Computed values

[GFN1-xTB (tight binding)] Ge5C3 [Cm, No. 8]: near-Fermi-level density of states (DOS, window half-width ≈ 0.2 eV) = 0.158 states/eV per atom
[rev-vdW-DF2] LiAuTaCl6 [R3, No. 146]: calculated E_g = 0.00 eV
[PBE+D3(BJ)] CaCdZn [Ima2, No. 46], +3% biaxial strain in the (001) plane: calculated E_g = 0.00 eV
[DFT-PBE] GaSbSeTe2 [Imm2, No. 44]: near-Fermi-level density of states (DOS, window half-width ≈ 0.2 eV) = 0.457 states/eV per atom
[SevenNet-l3i5 (machine-learned potential)] HfRu2IrO8 [P2/m, No. 10] (remark: without LO-TO splitting): highest Γ-point phonon frequency = 742 cm-1
[WC] In [I4/mmm, No. 139], at 2 GPa: near-Fermi-level density of states (DOS, window half-width ≈ 0.2 eV) = 0.425 states/eV per atom, avg. Fermi velocity v_F = 15.71 10⁵ m/s, direction-averaged ω_p = 11.13 eV, basal-plane Drude plasma energy ħω_p = 11.35 eV, c-axis Drude plasma frequency = 10.67 eV, directionally averaged resistivity–mean free path product = 6.739 10⁻¹⁶ Ω m²; vs experiment: In (I4/mmm) at ambient pressure: plasma energy 10.9 eV (unrestricted Drude plus two-Lorentz fit)
[SevenNet-0 (machine-learned potential)] Sc2BiAlO6 [R3, No. 146]: shear modulus (VRH average) = 60.88 GPa, aggregate Young's modulus Y (VRH) = 161.2 GPa, elastic stiffness coefficient c11 = 254.5 GPa, elastic stiffness coefficient c12 = 127.4 GPa, elastic stiffness coefficient c13 = 103.9 GPa, elastic stiffness coefficient c33 = 204.8 GPa
[PET-OMAD-S (machine-learned potential)] Nb4AsP3 [Fdd2, No. 43]: compression modulus = 172 GPa
[DFT-PBE] Sn5SiGe6 [P31m, No. 157], +1% biaxial strain in the (0001) plane: lattice parameter a = 7.537 Å, lattice parameter c = 7.048 Å, calculated density = 5.064 g/cm^3, average nearest-neighbour interatomic distance = 2.589 Å, distance from tin to the closest atom in its first coordination shell = 2.674 Å, maximum first-shell bond length around tin = 2.735 Å
[PBE+D3(BJ)] Mo2S3Te [P3m1, No. 156], -0.75% uniaxial strain along [0001]: strain-induced change in total energy = 0.334 meV atom⁻¹, uniaxial stress σ (positive in tension) = -0.554 GPa
[DFT (LDA)] tetragonal perovskite BaTiO3: formation energy per atom = -3.48 eV/atom; vs experiment: formation enthalpy -1659.8 kJ/mol (298 K)
[DFT-PBEsol] GeBi2Te4, sheet (remark: without LO-TO splitting): highest Γ-point phonon frequency = 159 cm-1
[PET-OMat-S (machine-learned potential)] Ni3AuCu2Sn2 [Pm, No. 6]: formation energy per atom = -0.07 eV/atom
[DFT-r2SCAN] Zr2SnTiO8 [I-42m]: conduction-band effective mass = 1.39 m0
[DFT-PBE] Au4SbAs [P4mm], on the lattice of Cu4SbAs: average nearest-neighbour interatomic distance = 2.470 Å, average Au-site bond length (first coordination sphere) = 2.719 Å
[DFT-r2SCAN] TiO2 [P3_221, No. 154], +0.8% uniaxial strain along [1-100]: mean lateral strain ε_lat = -0.304 %
[DFT-PBE] Cu2ScGaO4 [P-3m1, No. 164]: conduction-band effective mass = 0.47 m0
[DFT-r2SCAN] FeCo5O8 [R-3m, No. 166]: largest single-site spin moment (m_max) = 4.060 Bohr magnetons
[DFT-PBEsol] KGeAsCl2 [P-6m2, No. 187], at 1.5 GPa: calculated E_g = 0.00 eV
[rVV10] rock-salt TiN [Fm-3m]: near-Fermi-level density of states (DOS, window half-width ≈ 0.4 eV) = 0.442 states/eV per atom, shear modulus (VRH average) = 179.9 GPa, aggregate Young's modulus Y (VRH) = 441.4 GPa, elastic stiffness coefficient c11 = 499.4 GPa, elastic stiffness coefficient c12 = 189.9 GPa, elastic stiffness coefficient c13 = 120.8 GPa; vs experiment: shear modulus 210 GPa (polycrystal, 298 K), Young's modulus 450 GPa (298 K), C11 625 GPa (cubic), C12 165 GPa (cubic)
[DFT-PBEsol] GeSi2 [Cm], +2% uniaxial strain along [010]: maximum first-shell bond length around germanium = 2.430 Å, mean lateral strain ε_lat = -0.426 %
[PET-OMat-S (machine-learned potential)] Y3Cu2 [P6_3/m, No. 176], +3% biaxial strain in the (11-20) plane, other dimensions held: strain-induced change in total energy = 15.52 meV atom⁻¹, direction-averaged in-plane stress σ_ip (positive for tension) = 3.257 GPa
[GFN1-xTB (tight binding)] Ga5PAs4 [I-4]: volume per atom = 23.7 Å^3/atom
[MACE-MPA-0 (machine-learned potential)] Ti4PtSi3 [Pm, No. 6]: volume per atom = 15.4 Å^3/atom